{"formula": "BiPbO2Br", "sg": "Cmcm", "xc": "r²SCAN", "NN Bi–O separation [angstrom]": 2.23, "NN Pb–O separation [angstrom]": 2.45, "NN Pb–Br separation [angstrom]": 3.39}
{"formula": "NpRh2Tl2S6", "sg": "C2/m", "xc": "r2SCAN shifted to the HSE06 gap", "n(0)": 3.17, "high-frequency relative permittivity": 10.1, "589 nm refractive index": 3.82, "Δn (long-wavelength limit)": 0.049, "double refraction for 589 nm light": 0.234, "photon energy at which the direct absorption coefficient reaches 1 μm⁻¹ [eV]": 1.73}
{"formula": "CdPt2Si", "sg": "Pmmn", "xc": "r²SCAN", "reflectivity for light of wavelength 450 nm [%]": 52, "reflectivity for light of wavelength 550 nm [%]": 52, "reflectivity for light of wavelength 633 nm [%]": 51, "reflectivity for light of wavelength 650 nm [%]": 52}
{"formula": "ZnBaAs2", "sg": "I4/mmm", "xc": "r2SCAN+rVV10", "bulk modulus K [GPa]": 56}
{"formula": "AuCuPd2Sc4", "sg": "R-3m", "xc": "r²SCAN", "reflectivity for light of wavelength 450 nm [%]": 24, "reflectivity for light of wavelength 550 nm [%]": 37, "reflectivity for light of wavelength 633 nm [%]": 57, "reflectivity for light of wavelength 650 nm [%]": 60}
{"formula": "KPSe2S", "sg": "Immm", "xc": "r2SCAN+rVV10", "NN P–Se separation [angstrom]": 2.13, "NN P–S separation [angstrom]": 2.15, "NN K–Se separation [angstrom]": 3.51}
{"formula": "Zr5In4Al", "sg": "P4/mmm", "xc": "r²SCAN", "CIELAB lightness L*": 73, "CIELAB a*": 3, "CIELAB yellow-blue coordinate b*": 0.00, "C*_ab": 3}
{"formula": "AlMoW2", "sg": "P42/mmc", "xc": "r²SCAN", "mean interband ε″ (800–2500 nm)": 41}
{"formula": "HfGa2Cl6", "sg": "P-31m", "xc": "r2SCAN+rVV10", "ΔE_f [eV atom⁻¹]": -1.55}
{"formula": "thortveitite-type Cu2As2O7", "xc": "r2SCAN+U", "3d-projected electron count per Cu site in the occupied bands": 9.2, "Cu 3d-band center vs. VBM (occupied states) [eV]": -3.34, "4s-projected electron count per As site in the occupied bands": 0.6, "As 4s-band center vs. VBM (occupied states) [eV]": -9.52, "4p-projected electron count per As site in the occupied bands": 1.2, "As 4p-band center vs. VBM (occupied states) [eV]": -5.73}
{"formula": "Sn2NiZr6H10", "sg": "P-62c", "xc": "r²SCAN", "electronic density of states at the Fermi level N(E_F) [per eV per atom]": 0.41}
{"formula": "Sn2Mg4Ba", "sg": "P42/mnm", "xc": "r²SCAN", "remark": "metallic, and in good metals electrons carry most of the heat", "Pugh's ductility index (B/G)": 1.71, "longitudinal sound velocity v_L [km s⁻¹]": 4.22, "v_t [km s⁻¹]": 2.42, "mean sound speed [km s⁻¹]": 2.69, "Θ_D [K]": 265, "amorphous limit of the lattice thermal conductivity [W m⁻¹ K⁻¹]": 0.55}
{"formula": "Pt2Pd3Mn3", "sg": "Cmmm", "xc": "r²SCAN", "NN Mn–Pt separation [angstrom]": 2.66, "NN Mn–Pd separation [angstrom]": 2.72}
{"formula": "RhPd3Te2", "sg": "Ibam", "xc": "r²SCAN", "NN Rh–Te separation [angstrom]": 2.67, "NN Pd–Te separation [angstrom]": 2.70}
{"formula": "AlZn6CuBa2", "sg": "R-3m", "xc": "r²SCAN", "shear modulus [GPa]": 26.4, "Young's modulus [GPa]": 68.3, "Poisson coefficient": 0.29, "crystallographic density D_x [g/cc]": 5.79, "hydrostatic bulk modulus [GPa]": 54.6, "universal anisotropy": 0.50}
{"formula": "Gd5Si3", "sg": "P63/mcm", "xc": "r²SCAN", "cell volume per atom [Å³ per atom]": 25.6, "measured": "volume 25.19 Å³/atom (diffraction)"}